Calculations on Br substituting for I (4-fold site) in I3MnRb in P-1 (1-in-18 replacement) with DFT-LDA yield a calculated widest gap in the density of states around E_F of 1.914 eV and a calculated energy gap between occupied and unoccupied states of 1.914 eV.
Experiment gives KO3Ta (perovskite, Pm-3m) a band gap of 3.5 eV. With GGA-PBEsol, we obtain for KO3Ta in C2/m a calculated widest gap in the density of states around E_F of 4.046 eV and a calculated energy gap between occupied and unoccupied states of 4.046 eV.
With HSE, we obtain for a neutral Al self-interstitial in ordered In0.25Al0.75N in Amm2 (periodic cell with 32 atoms) a calculated widest gap in the density of states around E_F of 1.875 eV and a calculated energy gap between occupied and unoccupied states of 0.000 eV.
With GGA-PBEsol, we obtain for P substituting for O (site 3 of 4) in CaZrTi2O7 in C2 (1 in 21) (remark: doubtful) a calculated widest gap in the density of states around E_F of 1.544 eV.
In the lab, Ga2O3 (R-3c) shows a band gap of 5.1 eV (α, corundum). With HISS, we obtain for α-Ga2O3 in R-3c a calculated widest gap in the density of states around E_F of 5.811 eV and a calculated energy gap between occupied and unoccupied states of 5.811 eV.
In the lab, undoped MoNiO4 (C2/m) shows an optical gap of 2.81 eV (powder, UV-Vis diffuse reflectance). With r²SCAN, we obtain for Cd substituting for Ni (site 1 of 2) in alpha-MoNiO4 (1-in-4 replacement) a calculated widest gap in the density of states around E_F of 2.369 eV and a calculated energy gap between occupied and unoccupied states of 2.369 eV.
With r²SCAN, we obtain for Ag substituting for Zn in Be3Se4Zn in P-43m (1-in-8 replacement) a calculated widest gap in the density of states around E_F of 2.903 eV and a calculated energy gap between occupied and unoccupied states of 0.000 eV.
With DFT-LDA, we obtain for ordered AlP0.5As0.5 in Pca21 a calculated widest gap in the density of states around E_F of 0.641 eV and a calculated energy gap between occupied and unoccupied states of 0.641 eV.
Calculations on ZrSn3S4Se4 in C2/m with r²SCAN yield a calculated widest gap in the density of states around E_F of 0.349 eV and a calculated energy gap between occupied and unoccupied states of 0.349 eV.
With mBJ, we obtain for a neutral W self-interstitial in CaO4W in C2/c (periodic cell with 24 atoms) a calculated widest gap in the density of states around E_F of 1.909 eV and a calculated energy gap between occupied and unoccupied states of 1.701 eV.
Measurements on MgO3Zn2 (alloy, P63mc) find a band gap of 3.99 eV (film, optical transmission). Calculations on a neutral Mg vacancy (site 2 of 2) in MgO3Zn2 in Pm (periodic cell with 24 atoms) with HSE yield a calculated widest gap in the density of states around E_F of 1.950 eV, a calculated energy gap between occupied and unoccupied states of 0.280 eV, a total magnetization of the cell of 2 Bohr magnetons and a highest spin magnetic moment among all atomic sites of 0.563 Bohr magnetons.
With HISS, we obtain for Cd substituting for Ni in trirutile NiO6Ta2 (1-in-4 replacement) a calculated widest gap in the density of states around E_F of 5.191 eV, a calculated energy gap between occupied and unoccupied states of 5.191 eV, a total magnetization of the cell of 6 Bohr magnetons and a highest spin magnetic moment among all atomic sites of 1.788 Bohr magnetons.